Computed values

When PbMgSe2 [#156] is calculated with RPBE, the mean atomic volume is 35.1 Å^3/atom. When TlLi2CuO2 [#107] is calculated with PBEsol, the calculated minimum direct band gap is 0.911 eV. When PtNiSi2 [#26] is calculated with PBE, the mean atomic volume is 13.8 Å^3/atom. When Ba3ReH7 [#194] is calculated with PBE, the hole effective mass (harmonic mean over directions) is 1.870 m_0. When zinc blende gallium nitride is calculated with PET-OMAD-S (machine-learned potential), the mean atomic volume is 11.4 Å^3/atom. Experimentally, GaN (P63mc) has a volume of 11.52 Å³/atom (diffraction). When VSn2S6 [#164] (+3% uniaxial strain along [0001]) is calculated with LDA, the N(E) within ~0.2 eV of EF is 0.285 states/eV per atom, the degree of spin polarisation around EF is 90.46 % and the largest local spin magnetic moment μ_spin is 1.053 Bohr magnetons. We ran PBE+D3(BJ) on W3VS4Te4 [#156] and found that its mean atomic volume is 20.2 Å^3/atom. We ran SevenNet-0 (machine-learned potential) on Rb4LiF5 [#166] and found that its formation energy from the elements is -2.59 eV atom⁻¹. When moissanite-6H (silicon carbide) (-1% biaxial strain in the (10-10) plane) is calculated with Tersoff (force field), the mean atomic volume is 10.2 Å^3/atom. Measurements on unstrained SiC (6-layer polytype, P63mc) find a volume of 10.36 Å³/atom (diffraction). When TiMoS2Se2 [#156] (+3% biaxial strain in the (0001) plane) is calculated with GFN1-xTB (tight binding) (remark: doubtful: it relaxed to a cell whose proportions differ from the given one's by over 8%), the mean atomic volume is 19.6 Å^3/atom. We ran PBEsol on NiAg [#166] (+1.5% uniaxial strain along [0001]) and found that its ⟨vF⟩ is 3.082 10⁵ m/s, its strain energy is 1.935 meV/atom and its uniaxial tensile stress (negative in compression) is 3.171 GPa. We ran PET-OMat-S (machine-learned potential) on TaP [P-6m2] (on the lattice of MoP) and found that its elastic stiffness coefficient c44 is 264.3 GPa. When Pt3S2Se4 [C2/m] (C2/m order with 50% unlike pairs) is calculated with PBE+D3(BJ), the lattice parameter along the a axis is 11.53 Å, the b lattice parameter is 3.701 Å, the lattice parameter c is 8.032 Å, the density ρ is 9.366 g/cm^3, the mean nearest-neighbor separation is 2.457 Å and the angle β between the conventional lattice vectors a and c is 93.18 degrees. We ran PET-OMAD-S (machine-learned potential) on NbAl2 [#139] (at 6 GPa) and found that its lowest optical-branch frequency at the BZ center (negative for an imaginary mode) is 257.9 cm-1. When Co2PdSi6 [P-3m1] is calculated with MACE-MPA-0 (machine-learned potential), the incompressibility is 175 GPa. When Zn8S7Te [#156] is calculated with PBEsol, the mean atomic volume is 20.2 Å^3/atom.